First-principles data

crystal; symmetry; case; experiment; method; result
WMoN2; Pmm2; neutral N vacancy (next to 2 Mo and 4 W), 32-atom cell, from the pure elements; -; PET-OMAD-S (machine-learned potential); defect formation energy 0.79 eV
Al5AsSb4(11-20); R3m, No. 160; slab thickness = 6.4 Å; -; PET-OMat-S (machine-learned potential); surface energy per unit area 0.56 J/m²
greenockite (CdS); -; (11-20) face, slab thickness = 6.2 Å; CdS (P63mc): electron affinity 4.5 eV; PBE; electron affinity 4.00 eV
BiSb5Te9; Cm, No. 8; sheet, 2 layers thick; -; r2SCAN+D4; electron affinity 4.27 eV
GaInPAs(11-20); P3m1, No. 156; slab thickness = 4.1 Å; -; PBE+D4; electron affinity 3.75 eV
monoclinic HfO2; P21/c; -; volume 11.53 Å³/atom (diffraction); PBEsol; mean atomic volume 11.3 Å3/atom
Cu2NI; I-4m2; -; -; PBE+D3(BJ); near-Fermi-level density of states (DOS, window half-width ≈ 0.4 eV) 0.595 states/eV per atom
Sn2ZnO3; P21/m; -; -; PBE+D3(BJ); "length of lattice vector a 6.048 angstrom; unit-cell edge length b 4.053 angstrom; c 8.538 angstrom; ρ 5.603 g/cm³; mean NN distance 2.082 angstrom; β angle of the conventional unit cell 96.50 deg"